2H-Ge, ε_[11-20] = +0.5%, uniaxial
functional: revPBE
volume per atom: 25 Å³ per atom
measured: unstrained Ge (Fd-3m): volume = 22.63 Å³/atom (diffraction)

rhombohedral Ta8C5 (R-3m)
functional: MACE-MPA-0 (machine-learned potential)
volume per atom: 13 Å³ per atom

orthorhombic SnPbS2 (Imma)
functional: MACE-MPA-0 (machine-learned potential)
volume per atom: 26 Å³ per atom

trigonal HfSiC2 (P3m1)
functional: r2SCAN
volume per atom: 13 Å³ per atom

orthorhombic ZnEuSi (Immm)
functional: PBEsol
volume per atom: 21 Å³ per atom
measured: ZnEuSi (P63/mmc): volume = 23.02 Å³/atom (diffraction)

La2TeO6 (R-3)
functional: PBE
remark: doubtful
volume per atom: 15 Å³ per atom

monoclinic Al2O3 (C2/c)
functional: PET-OMAD-S (machine-learned potential)
volume per atom: 12 Å³ per atom
measured: Al2O3 (R-3c): volume = 8.50 Å³/atom (diffraction)

rhombohedral GeSiCSn (R3m), ε_[0001] = -2%, uniaxial
functional: MACE-MPA-0 (machine-learned potential)
volume per atom: 19 Å³ per atom

ScAlN2 (P3m1)
functional: rSCAN
volume per atom: 12 Å³ per atom

WMo3S8 (Imm2)
functional: GFN1-xTB (tight binding)
remark: doubtful: it relaxed to a cell whose proportions differ from the given one's by over 8%
volume per atom: 18 Å³ per atom

Na3AlCSe (Ima2), -2% biaxial strain in the (001) plane
functional: MACE-MPA-0 (machine-learned potential)
volume per atom: 20 Å³ per atom

C11b WSi2, -1.5% (001) biaxial strain
functional: PET-OMat-S (machine-learned potential)
volume per atom: 13 Å³ per atom
measured: unstrained WSi2 (I4/mmm): volume = 13.48 Å³/atom (diffraction)